Simulation summary

When CrMoB₈ (C2/m) is calculated with PW91 (remark: doubtful: it includes the strain energy of another functional's geometry), the formation enthalpy is -0.21 eV/atom. When Ti₂PbBaO₆ (P4/mmm) is calculated with PW91, the formation enthalpy is -2.87 eV/atom. We ran PBE on Sr3Co2S5Cl2 (I4/mmm) (remark: doubtful: it includes the strain energy of another functional's geometry) and found that its formation enthalpy is -1.29 eV/atom. When GaCu₃N (Pm3̄m) is calculated with LDA, the formation enthalpy is 0.19 eV/atom. We ran MACE-MPA-0 (machine-learned potential) on Zn₆MgO₇ (C2/m) and found that its formation enthalpy is -1.63 eV/atom. We ran MACE-MPA-0 (machine-learned potential) on SiSSe (I2₁2₁2₁) and found that its formation enthalpy is -0.52 eV/atom. When In₃Au₂Pd (R3m) is calculated with PBEsol (remark: doubtful: it includes the strain energy of another functional's geometry), the formation enthalpy is -0.20 eV/atom. When SnCaO₂S (P4/mmm) is calculated with PBE, the formation enthalpy is -1.53 eV/atom. We ran MACE-MPA-0 (machine-learned potential) on GaBAsSb (Pmm2) (remark: doubtful: it relaxed to a cell whose proportions differ from the given one's by over 8%) and found that its formation enthalpy is 0.11 eV/atom. We ran revPBE on AlAgCo (I4mm) and found that its formation enthalpy is -0.05 eV/atom. When Mn₂InLi₃O₆ (C2/m) is calculated with PBE+U, the formation enthalpy is -2.10 eV/atom. We ran rev-vdW-DF2 on orthorhombic GeS and found that its formation enthalpy is -0.40 eV/atom. In the lab, it shows a formation enthalpy of -69 kJ/mol (orthorhombic). When TiCa₂SiO₆ (P4/mmm) is calculated with PW91 (remark: doubtful: it includes the strain energy of another functional's geometry), the formation enthalpy is -3.19 eV/atom. We ran PBE on Cu₇Ag₂NiPt₂ (Pmm2) (remark: doubtful: it includes the strain energy of another functional's geometry) and found that its formation enthalpy is 0.03 eV/atom. We ran PBE+D4 on ordered Cd₀.₂₅Zn₀.₇₅O (Amm2) and found that its formation enthalpy is -1.30 eV/atom. When Ta₄RuCo (P4/mmm) is calculated with SevenNet-0 (machine-learned potential), the formation enthalpy is 0.10 eV/atom. When ZnCoTe₂ (P3m1) is calculated with MACE-MPA-0 (machine-learned potential), the formation enthalpy is -0.11 eV/atom. We ran LDA on ordered W₀.₅Mo₀.₅S₂ (Pm) (remark: doubtful: it includes the strain energy of another functional's geometry) and found that its formation enthalpy is -0.88 eV/atom. We ran r²SCAN on V₂YRbO₆ (P4/mmm) (remark: doubtful: it includes the strain energy of another functional's geometry) and found that its formation enthalpy is -2.81 eV/atom. When ordered Ge₀.₅Sn₀.₅O₂ (Pmn2₁) is calculated with r²SCAN (remark: doubtful: it includes the strain energy of another functional's geometry), the formation enthalpy is -1.86 eV/atom. We ran MACE-MPA-0 (machine-learned potential) on ordered CdS₀.₂₅Se₀.₂₅Te₀.₅ (C2/m) and found that its formation enthalpy is -0.38 eV/atom. When TiTa₂C₃ (I4/mmm) is calculated with PBEsol, the formation enthalpy is -0.80 eV/atom. When SnSc₂SiO₇ (Cm) is calculated with PBEsol, the formation enthalpy is -2.86 eV/atom. When PbSnPBi (R3m) is calculated with AM05+SOC (remark: doubtful: it includes the strain energy of another functional's geometry), the formation enthalpy is 0.26 eV/atom. We ran rev-vdW-DF2 on HfSiC2 (P-6m2) and found that its formation enthalpy is 0.38 eV/atom. When Zr₂YKO₆ (Amm2) is calculated with PBEsol, the formation enthalpy is -3.24 eV/atom. When ordered Sn₀.₁₂₅Ge₀.₂₅Si₀.₆₂₅ (R3m) is calculated with LDA, the formation enthalpy is 0.08 eV/atom. We ran r²SCAN on PtMg (R3̄m) and found that its formation enthalpy is -0.61 eV/atom. In the lab, PtMg (P213) shows a formation enthalpy of -157 kJ/mol (give or take 0.022, at 298 K, by solution calorimetry). We ran rSCAN on ScLiF₄ (R3̄m) and found that its formation enthalpy is -3.80 eV/atom. When CrCs₃Ge₂O₇ (C2/c) is calculated with PBE+U, the formation enthalpy is -2.10 eV/atom. We ran PET-MAD-S 1.6+D3(BJ) (machine-learned potential) on GaAl₃As₃Bi (R3m) and found that its formation enthalpy is -0.35 eV/atom. We ran MACE-MPA-0 (machine-learned potential) on LuBiAl2O6 (R3) and found that its formation enthalpy is -2.84 eV/atom.